Compound; Symmetry; System; Method; Remark; Result; measured
CN4Ti2; #164; -; r²SCAN; -; mean electron effective mass 1.09 electron masses; -
TiPdPtTe3Se3; R3; -; r²SCAN; doubtful: it includes the strain energy of another functional's geometry; formation energy -0.55 eV per atom; -
LaBi2O4I; P4/mmm; -; LDA; -; volume 18.5 Å³ per atom; volume = 19.32 Å³/atom (diffraction)
intermetallic Y3Ag2; #65; -; r²SCAN; -; volume 26.7 Å³ per atom; -
intermetallic AgCuSn; #107; -; r²SCAN; -; "elastic constant C33 155.6 GPa; elastic constant C44 31.18 GPa; Poisson's ratio (Hill average) 0.437"; -
GeSi3Sr2; #25; -; HSE; -; theoretical band gap 0.00 eV; -
calcium bismuth titanium oxide (CaBi2TiO6); #146; -; r²SCAN; -; "lattice constant a 5.793 Å; lattice constant c 14.54 Å; density 7.095 g/cm³; mean distance to the nearest neighbour 2.073 Å; mean distance from Bi to its 3 nearest neighbours 2.286 Å"; -
CoMo3; C2/m; -; r²SCAN; -; "lattice constant a 5.355 Å; lattice constant b 8.621 Å; lattice constant c 3.140 Å; density 9.803 g/cm³; mean distance to the nearest neighbour 2.646 Å; mean distance from Co to its 8 nearest neighbours 2.688 Å"; -
intermetallic Hf2WIn; #123; -; PET-OMat-S (machine-learned potential); -; lowest optical phonon at the zone centre (negative if imaginary) 90.35 cm⁻¹; -
intermetallic NbCrCo; #74; pressure: 6 GPa; GGA-PBEsol; -; density of states within about 0.2 eV of the Fermi level 1.326 states/eV per atom; -
Sn; Cmcm; -; r²SCAN; -; "density 5.173 g/cm³; mean distance to the nearest neighbour 2.828 Å; lattice constant a 4.640 Å; lattice constant b 12.90 Å; lattice constant c 15.27 Å; mean distance from the Sn site to its 4 nearest neighbours 2.848 Å"; Sn (white tin (tetragonal), I41/amd): density = 7.31 g/cm³
PbSeSn4Te4; #107; biaxial ε∥ = +3%, (100) plane; LDA; -; "energy relative to the unstrained cell 11.52 meV/atom; mean in-plane stress, positive in tension 1.892 GPa"; -
lithium copper titanium telluride (LiCu3TiTe4); #215; -; GGA-PBEsol; without LO-TO splitting; highest zone-center phonon frequency 341 cm⁻¹; -
MoSe2Te2V; #187; -; rVV10; -; "elastic constant C13 14.04 GPa; elastic constant C33 50.28 GPa; elastic constant C44 11.96 GPa; largest spin moment on one atom 0.936 μB; Poisson's ratio (Hill average) 0.277"; -
SnGe5Si2; Cmm2; +1.5% biaxial strain in the (001) plane; GGA-PBEsol; -; theoretical band gap 0.00 eV; -
Mg3VO4; P2/c; -3.6% biaxial strain in the (100) plane, other dimensions held; r2SCAN+rVV10; -; net magnetic moment 0.00 μB per atom; -